Simulation summary

GGA-PBE gives CaLuPd (space group P-62m) a cell volume per atom of 26 Å^3/atom.
r²SCAN gives ScZrN2 (space group I4_1/amd) a total magnetic moment per atom of 0.0 μ_B/atom.
Measurements on RbTaO3 (C2/m) find a volume of 16.53 Å³/atom (diffraction). r²SCAN predicts that cubic perovskite RbTaO3 has a cell volume per atom of 13 Å^3/atom.
GGA-PBEsol predicts that PbBiO2F (space group P2221) has a ρ of 8.15 g cm⁻³.
Measurements on B2O3 (amorphous) find a density of 1.8 g/cm³ (ambient conditions). Measurements on B2O3 (phase not stated) find a cohesive energy of 3145.7 kJ/mol (298 K, standard enthalpy of atomisation). r²SCAN gives B2O3 (space group P3121) a ρ of 3.24 g cm⁻³ and a cohesive energy Ec of 6.65 eV atom⁻¹.
r²SCAN predicts that NaLiTl2S4 (space group I-4m2) has a ρ of 5.45 g cm⁻³ and a cohesive energy Ec of 2.99 eV atom⁻¹.
r²SCAN gives LuSi2 (space group P6/mmm) a hyperbolic bandwidth of 0.00 eV, a C* of 3, a lightness in CIE L*a*b* colour space of 87, a redness (a*) of 0.00, a CIE 1976 colour parameter b* of 3 and a lowest plasma energy ħω_p over all polarisations of 5.81 eV.
r²SCAN predicts that LaIr2Ge7 (space group Cmmm) has a wavenumber of the softest optical phonon of 25 cm⁻¹, a highest Γ-point phonon frequency without LO–TO splitting of 286 cm⁻¹ and a vibrational frequency of lanthanum moving in phase with its own copies of 62 cm⁻¹.
r²SCAN gives B2 PdAl (space group Pm-3m) a total magnetic moment per atom of 0.0 μ_B/atom.
r²SCAN gives Li2CaTi2N4 (space group I4_1/acd) a calculated band-gap energy of 2.7 eV.
r2SCAN+rVV10 predicts that Tl2CdSe2 (space group I-42d) has an E_form of -0.5 eV atom⁻¹.
r²SCAN gives CsSbB2O6 (space group Pna2_1) (remark: without LO-TO splitting) a highest phonon wavenumber at q = 0 (without LO–TO splitting) of 1482 cm⁻¹.
r2SCAN+rVV10 gives K2CeBr6 (space group P-31m) a total magnetic moment per atom of 0.0 μ_B/atom.
r²SCAN predicts that Lu2(CN2)3 (space group R32) has a high-frequency relative permittivity of 3.65, a min ω_opt(Γ) of 64 cm⁻¹, a highest zone-centre vibrational frequency including the LO shift of 2267 cm⁻¹ and an average frequency ω_avg of the polar lattice vibrations of 157 cm⁻¹.
linear response in PBEsol gives LuYRh2 (space group Fm-3m) an electron-phonon coupling constant λ of 0.09.
at 0 K, the Pockels tensor gives SrC2-II (space group C2/c) a max. clamped EO coefficient rij of 0.00 pm/V, a maximum clamped n³r/ε (ε along the applied field) of 0.00 pm/V and a clamped Pockels figure of merit n³r maximised over direction of 0.0 pm/V.